First-principles data

crystal; symmetry; case; measured; functional; remark; result
InAl₂NAs₂; #119; -; -; DFT-PBEsol; -; "lattice constant a 3.842 angstrom; lattice parameter c 15.42 angstrom; mass density 4.854 g/cm³; mean NN distance 2.254 angstrom"
AlB2-type ZrB₂; -; -; volume 10.18 Å³/atom (diffraction); DFT-PBE; -; volume 10.3 Å³/atom
NaCl-type CdS; -; -; CdS (P63mc): band gap 2.42 eV (bulk); GW (G0W0 from PBE); -; calculated band gap E_g 1.27 eV
InAlPAs; #156; (0001)-plane biaxial strain: -1.2%; -; GFN1-xTB (tight binding); -; volume 23.4 Å³/atom
AgCuAl₂; #160; -; -; PET-OMAD-S (machine-learned potential); without LO-TO splitting; highest Γ-point phonon frequency 315 cm^-1
diamond (C); -; -; band gap 5.5 eV (diamond, bulk); GLLB-SC; -; calculated band gap E_g 5.39 eV
PbFCl-type SrFI; -; -; -; DFT-PBEsol; -; calculated band gap E_g 4.33 eV
Ge₂Si; #141; (001)-plane biaxial strain: +3%; -; DFT-PBEsol; doubtful; lattice thermal conductivity in the c direction at room temperature 31.79 W/m·K
antifluorite Na₂Se; -; under 0.5 GPa; -; HSE06@PBE; -; calculated band gap E_g 3.02 eV
Hf2TiN3; P-3m1; on the lattice of Hf2TiC3; -; DFT (r2SCAN); -; "electronic DOS in a window of about ±0.2 eV centered on the Fermi energy 0.368 states/eV per atom; orientationally averaged unscreened plasma frequency 6.730 eV; ħω_p,ab 6.914 eV; ħω_p,c 6.348 eV; product of resistivity and electron mean free path, averaged over directions 8.430 10⁻¹⁶ Ω m²; basal-plane ρλ 7.641 10⁻¹⁶ Ω m²"
zinc-blende BP; F-43m; +1% uniaxial strain along [111]; unstrained BP (F-43m): volume 11.68 Å³/atom (diffraction); TPSS; -; volume 11.8 Å³/atom
TaVGe; #156; -; -; DFT (r2SCAN); -; volume 16.4 Å³/atom
Hf₂TaC₂N; #164; -; -; DFT (LDA); -; electronic DOS in a window of about ±0.2 eV centered on the Fermi energy 0.244 states/eV per atom
TiSiC2; R3m; -; -; WC; -; volume 11.6 Å³/atom
TaNb₂CN₂; #187; -; -; DFT (r2SCAN); -; "phonon-induced electrical resistivity parallel to the basal plane at room temperature 14.48 micro-ohm cm; phonon-limited resistivity along the c axis at room temperature 117.7 micro-ohm cm; electron-phonon mass enhancement parameter λ 0.302; electronic MFP λ_e (T = 300 K) 7.353 nm"
ZnO; F-43m; -; ZnO (P63mc): volume 11.90 Å³/atom (293 K, diffraction); DFT (LDA); -; volume 11.5 Å³/atom
zinc-blende BeSe; F-43m; -0.75% biaxial strain in the (001) plane; -; rSCAN; -; "m_h* (harmonic average over directions) 0.367 m₀; energy relative to the unstrained structure 0.967 meV/atom; direction-averaged in-plane stress σ_ip (positive for tension) -1.138 GPa"
antifluorite Li2S; Fm-3m; -; -; DFT-PBEsol; -; calculated min. direct gap 4.212 eV
B2 AuZn; #221; -; formation enthalpy -46.1 kJ/mol (298 K); WC; -; formation energy from the elements -0.25 eV atom⁻¹
In₂AlPSb₂; #119; -; -; DFT-PBEsol; -; "G_VRH 26.40 GPa; Young's modulus E in the Hill approximation 67.91 GPa; c11 94.03 GPa; c12 23.81 GPa; c13 40.77 GPa"
Hf₂Au; #139; -; -; DFT (r2SCAN); -; "electronic DOS in a window of about ±0.2 eV centered on the Fermi energy 0.309 states/eV per atom; avg. Fermi velocity v_F 5.612 10⁵ m/s; orientationally averaged unscreened plasma frequency 3.801 eV; ħω_p,ab 4.066 eV; ħω_p,c 3.208 eV; product of resistivity and electron mean free path, averaged over directions 22.27 10⁻¹⁶ Ω m²"
SrZn₂As₂; #164; -; -; HSE06@PBE; -; calculated min. direct gap 1.090 eV
Cs₂HfI₆; #225; -; volume 43.46 Å³/atom (diffraction); revTPSS; -; volume 46.1 Å³/atom
AlBP₂; #115; (110)-plane biaxial strain: -0.75%; -; DFT-PBEsol; -; "longitudinal wave speed c_L in a polycrystal 9.084 km s⁻¹; isotropic aggregate V_S 5.313 km s⁻¹; Debye temperature derived from elastic moduli 702.8 K"
Cs2PtC2; P-3m1; -; -; MS2; -; min. optical phonon freq. at Γ (imag. as negative) 25.51 cm^-1
AlB2-type TiB2; P6/mmm; -; volume 8.55 Å³/atom (diffraction); DFT (r2SCAN); -; volume 8.5 Å³/atom
MgHgS₂; #115; same cell size and shape as CdHgS₂; -; DFT-PBE; -; calculated min. direct gap 1.011 eV
hcp Sc; -; uniaxial strain ε = -4.5% along [0001]; unstrained Sc (P63/mmc): resistivity 70.9 μΩ cm (in the basal plane, 295 K, handbook value), resistivity 26.9 μΩ cm (along c, 295 K, handbook value); DFT (r2SCAN); -; "phonon-induced electrical resistivity parallel to the basal plane at room temperature 65.16 micro-ohm cm; phonon-limited resistivity along the c axis at room temperature 26.16 micro-ohm cm; electron-phonon mass enhancement parameter λ 0.558; electronic MFP λ_e (T = 300 K) 2.296 nm"
AlB₃N₄; #215; -; -; GW (G0W0 from PBE); -; calculated min. direct gap 5.122 eV
CsCl-type MgPd; -; -; a = 3.17 Å (B2); DFT-PBEsol; -; "lattice constant a 3.141 angstrom; mass density 7.005 g/cm³; mean NN distance 2.720 angstrom"
Al4PN3; R3m; -; -; PET-OMat-S (machine-learned potential); -; volume 12.6 Å³/atom
InAl₂P₃; #119; -; -; DFT-PBE; -; calculated min. direct gap 1.823 eV